Simulation summary

We ran B3PW91 on CsCuC2 (P4/mmm) and found that its volume per atom is 29.3 Å3/atom.
We ran r2SCAN+D3(BJ) on Ca2CdIBr5 (Cm) (uniaxially strained by -1.2% along [010]) and found that its volume per atom is 32.5 Å3/atom.
When Pb2ZnSSe2 (Imm2) is calculated with HISS+SOC, the volume per atom is 28.2 Å3/atom.
We ran r2SCAN on BaAg4La (F-43m) and found that its volume per atom is 24.5 Å3/atom.
We ran MACE-MPA-0 (machine-learned potential) on NiBiIn4 (P4/mmm) and found that its volume per atom is 26.5 Å3/atom.
When CdSiBi2 (I-42d) (uniaxially strained by +1% along [100]) is calculated with r2SCAN, the volume per atom is 33.7 Å3/atom.
We ran r2SCAN on SnSi2 (I41/amd) ((110) in-plane biaxial strain of -0.8%) and found that its volume per atom is 24.4 Å3/atom.
When Cd5S3Se2 (I-4m2) (uniaxially strained by +1% along [001]) is calculated with Stillinger-Weber (force field), the volume per atom is 26.1 Å3/atom.
We ran r2SCAN+D3(BJ) on Ba2CaV2O8 (R-3m) and found that its volume per atom is 14.9 Å3/atom.
We ran r2SCAN+D3(BJ) on TiMo3S2Se6 (P3m1) and found that its volume per atom is 20.1 Å3/atom.
When Ti6HfNb2In3 (Cmmm) is calculated with r2SCAN+rVV10+SOC, the volume per atom is 18.4 Å3/atom.
We ran HSE06 on Sn3Si2 (Imm2) (-1% uniaxial strain along [010]) and found that its volume per atom is 28.3 Å3/atom.
We ran SCAN on zinc-blende magnesium selenide (F-43m) ((110) in-plane biaxial strain of -2.25%) and found that its volume per atom is 25.5 Å3/atom.
We ran r2SCAN on Rb3MoO3F3 (R3) and found that its volume per atom is 19.0 Å3/atom.
In the lab, unstrained WB (I41/amd) shows a volume of 10.27 Å³/atom (diffraction). We ran HISS on beta-tungsten monoboride (Cmcm) (uniaxially strained by -2.4% along [010]) and found that its volume per atom is 10.1 Å3/atom.
When gallium(II) oxide (GaO) (Immm) is calculated with PBEsol, the volume per atom is 13.4 Å3/atom.